Calculated properties

* monoclinic Sm2Au9Al3(111) surface (space group C2/c): r²SCAN E_vac − EF 4.44 eV
* T1-Mo5Si3(211) surface: r²SCAN E_vac − EF 4.56 eV
* rhombohedral Ta3N(01-15) surface (space group R-3c): r²SCAN E_vac − EF 3.77 eV
* monoclinic FeNiB2(101) surface (space group P2_1/m): r²SCAN E_vac − EF 4.66 eV
* orthorhombic Ta2NbB2(131) surface (space group Cmmm): r²SCAN E_vac − EF 3.68 eV
* tetragonal V2Mn5Co2Al3(100) surface (space group I4mm): r²SCAN E_vac − EF 4.66 eV
* orthorhombic Y2BiTe4(031) surface (space group Imma): r²SCAN+rVV10 E_vac − EF 4.50 eV
* orthorhombic RhGa6(101) surface (space group Ccce): GGA-PBEsol E_vac − EF 4.37 eV
* orthorhombic AuIr3O8(112) surface (space group Cmmm): r²SCAN E_vac − EF 5.72 eV
* Ba2HfNbO6 (space group Fm-3m), (111) surface: r²SCAN+rVV10 E_vac − EF 3.49 eV
* tetragonal LaNi2B2C(110) surface (space group I4/mmm), NM calculation: r²SCAN E_vac − EF 3.43 eV
* tetragonal KCu4Te2S(103) surface (space group P4/mmm): GGA-PBEsol E_vac − EF 4.03 eV
* rhombohedral PtTe2(0001) surface (space group R-3m): r²SCAN+rVV10 E_vac − EF 4.55 eV; vs lab value: PtTe2 (1T, P-3m1): work function 4.65 eV (single crystal, (001) face, ultraviolet photoelectron spectroscopy)
* D03 Cu3Al(111) surface: r²SCAN E_vac − EF 4.46 eV
* Cu14Zn9Si3 (space group R3m), (11-20) surface: r²SCAN E_vac − EF 4.73 eV
* NiAs-type PtBi(10-10) surface: r²SCAN E_vac − EF 4.16 eV
* tetragonal Mg4In(110) surface (space group I4/m): r²SCAN E_vac − EF 3.89 eV
* orthorhombic W2MoB6(010) surface (space group Cmcm): r²SCAN E_vac − EF 4.37 eV
* rhombohedral Si5C6(10-10) surface (space group R-3c): r²SCAN E_vac − EF 5.03 eV
* hexagonal ScBe2(10-11) surface (space group P6/mmm): r²SCAN E_vac − EF 3.39 eV
* cubic LuGa3(110) surface (space group Pm-3m): GGA-PBEsol E_vac − EF 4.11 eV
* cubic PdGeTe(100) surface (space group P2_13): r²SCAN+rVV10 E_vac − EF 4.89 eV
* orthorhombic PdZn(100) surface (space group Cmmm): r²SCAN E_vac − EF 4.71 eV
* rhombohedral HfTi2Nb4Mo(01-18) surface (space group R-3m): r²SCAN E_vac − EF 4.49 eV
* rhombohedral KSc3Te4(10-11) surface (space group R-3m): r²SCAN E_vac − EF 3.15 eV
* orthorhombic Fe2Pd6Cu(133) surface (space group Fmmm): r²SCAN E_vac − EF 4.81 eV
* Y2BC (space group C2/m), (40-3) surface: r²SCAN+rVV10 E_vac − EF 3.19 eV
* tetragonal ZrNb9(100) surface (space group P4/m): r²SCAN E_vac − EF 3.77 eV
* hexagonal NbZn2(11-20) surface (space group P6_3/mmc): r²SCAN E_vac − EF 4.55 eV
* NaZrSe2 (space group I41/amd), (001) surface: r²SCAN E_vac − EF 3.35 eV
* orthorhombic B2CN(012) surface (space group Pmma): r²SCAN E_vac − EF 3.72 eV
* NbRhGe (space group P-62m), (10-11) surface: r²SCAN+rVV10 E_vac − EF 4.27 eV